First-principles data

Compound	Symmetry	Case	lab value	Method	Remark	Result
Pd<sub>2</sub>NiTe<sub>6</sub>	P-31m	neutral palladium monovacancy, supercell of 27 atoms	-	TM	-	density of states within about 0.4 eV of the Fermi level 0.522 states/eV per atom
Pd<sub>3</sub>Ni<sub>3</sub>GeSi<sub>2</sub>	P31m	cobalt atom occupying a silicon lattice site, 1/6 substitution	-	PBEsol+SOC	-	density of states within about 0.4 eV of the Fermi level 0.475 states/eV per atom; net spin moment of the cell 3.14 μB; largest spin moment on one atom 1.977 μB; largest orbital moment on one atom, in size 0.105 μB
CuNi<sub>2</sub>TeO<sub>6</sub>	R3	-	-	HSE06	doubtful	largest spin moment on one atom 1.705 μB
La<sub>2</sub>WO<sub>6</sub>	P2<sub>1</sub>/c	chlorine atom occupying an oxygen lattice site (site 2 of 3), 8.33% Cl substitution	-	r2SCAN+rVV10	-	net spin moment of the cell 1 μB
RbVOBr<sub>4</sub>	C2	neutral interstitial bromine, supercell of 28 atoms	-	HSE06+D3(BJ)	doubtful	calculated widest gap near the Fermi level 1.473 eV
ordered W<sub>0.25</sub>Mo<sub>0.75</sub>	Fm-3m	(1 1 0) surface plane, 4.4 Å slab	-	HSE06	-	calculated band gap 0.00 eV
SrBiAs	Cmcm	neutral arsenic-on-bismuth antisite, 30-site supercell, all Δμ = 0 relative to the elemental phases	-	PBEsol	doubtful	defect formation energy 0.02 eV
Rh<sub>5</sub>Zn<sub>4</sub>Si	P4/mmm	(1 0 1) surface plane, 11.6 Å slab	-	r2SCAN+D3(BJ)	-	work function 4.11 eV
BaCuPd<sub>2</sub>O<sub>4</sub>	Ama2	-	-	MACE-MPA-0 (machine-learned potential)	-	energy of formation -1.09 eV per atom
NbMoN<sub>2</sub>	P-31m	-	-	HSE12	doubtful: it includes the strain energy of another functional's geometry	energy of mixing from MoN and NbN in the P63/mmc structure -14.54 meV/atom
Nb<sub>3</sub>Au<sub>2</sub>	I4/mmm	germanium atom occupying a gold lattice site, 1/10 substitution	-	r2SCAN	-	lattice constant a 3.401 Å; lattice constant c 15.25 Å; mean distance from the doped site to its 14 nearest neighbours 3.035 Å; change in volume per atom -0.280 %
AgBrCl	-	neutral bromine-on-chlorine antisite in a sheet, supercell of 36 atoms	-	HSEsol	doubtful: the run may have ended in a false, metastable or unconverged electronic or spin state	work function 6.70 eV
KH3Cu2S2O10	C2/m	neutral O vacancy (site 4 of 4), 36-atom cell, from the pure elements	-	PBEsol	-	defect formation energy 2.77 eV
MoFe<sub>2</sub>Pt<sub>3</sub>	P4/mmm	-	-	PBEsol+DMFT	-	largest lasting moment of a d shell in the paramagnet 2.653 μB; largest instantaneous moment of a d shell 2.854 μB
Sr<sub>4</sub>HfO<sub>6</sub>	R-3c	neutral strontium monovacancy (8-fold site), 44-site supercell, all Δμ = 0 relative to the elemental phases	-	r2SCAN	-	defect formation energy 8.80 eV
RbK2ReO4	#82	-	-	r2SCAN	-	shear modulus (Hill average) 15.41 GPa; Young's modulus (Hill average) 40.26 GPa; elastic constant C11 84.65 GPa; elastic constant C12 29.98 GPa; elastic constant C13 24.09 GPa; elastic constant C33 30.98 GPa
Si3C2Ge	P2	-	-	LDA	doubtful: the average over energy may be far from the value at the Fermi level itself, and can even change the other way	density of states within about 0.4 eV of the Fermi level 0.106 states/eV per atom
Nb<sub>2</sub>V<sub>2</sub>C<sub>3</sub>	R3m	-	-	r2SCAN	-	lattice constant a 3.059 Å; lattice constant c 28.92 Å
ZnIn2MnO6	R3	Si substituting for In (site 1 of 2), 1 in 8	-	AK13	-	net spin moment of the cell 13 μB; largest spin moment on one atom 3.317 μB
NaCrF<sub>6</sub>	R-3	-	-	HSE06	-	largest spin moment on one atom 1.021 μB
Sc<sub>5</sub>SnBi<sub>4</sub>	I4/m	(1 0 0) surface plane, 9.4 Å slab	-	PBEsol	-	density of states within about 0.2 eV of the Fermi level 0.492 states/eV per atom
TiIrZnGa	F-43m	-	-	MACE-MPA-0 (machine-learned potential)	-	volume 14.7 Å³ per atom
MnFe<sub>3</sub>	P6<sub>3</sub>/mmc	ruthenium atom occupying an iron lattice site, 1/18 substitution	-	PBEsol	doubtful	density of states within about 0.4 eV of the Fermi level 1.057 states/eV per atom; spin polarisation near the Fermi level -10.15 %; net spin moment of the cell 2.574 μB; largest spin moment on one atom 1.178 μB
Fe<sub>5</sub>O<sub>8</sub>	C2/m	(1 1 0) surface plane, 4.8 Å slab	-	PBEsol+DMFT	-	largest lasting moment of a d shell in the paramagnet 4.722 μB; largest instantaneous moment of a d shell 4.748 μB
ThCr2Si2-type LaCo2P2	I4/mmm	-	ordered moment = 0.44 μB (tetragonal ThCr2Si2-type, for Co, neutron powder diffraction)	LDA	-	density of states within about 0.2 eV of the Fermi level 0.741 states/eV per atom; spin polarisation near the Fermi level 36.77 %; largest spin moment on one atom 0.423 μB
Sc<sub>4</sub>As<sub>2</sub>SeS	P2/m	-	-	HISS	-	density of states within about 0.4 eV of the Fermi level 0.301 states/eV per atom
Ba	-	(0001) film, about 14 Å thick, with Eu for the outermost Ba	-	r2SCAN	-	spin polarisation near the Fermi level 36.41 %; largest spin moment on one atom 6.754 μB
SrAg<sub>2</sub>GeSi	I4mm	(1 0 0) surface plane, 8.7 Å slab	-	r2SCAN+rVV10	-	density of states within about 0.2 eV of the Fermi level 0.340 states/eV per atom
Ta<sub>2</sub>Rh<sub>2</sub>In	-	thin film exposing the (001) face, approximately 8 Å thick, indexed in the ordered unit cell, with V on the outermost Ta sites	-	LDA	-	calculated band gap 0.00 eV
In<sub>4</sub>Al<sub>2</sub>P<sub>5</sub>As	Pmm2	titanium atom occupying an aluminum lattice site (site 1 of 2), 1/4 substitution	-	PBEsol	-	largest spin moment on one atom 0.716 μB
CaNbB<sub>4</sub>	P6/mmm	(11-20) surface plane, 9.3 Å slab	-	HSE06	-	work function 3.61 eV
HfTi<sub>2</sub>Se<sub>6</sub>	P-31m	-	-	r2SCAN+D3(BJ)	-	energy of formation -1.37 eV per atom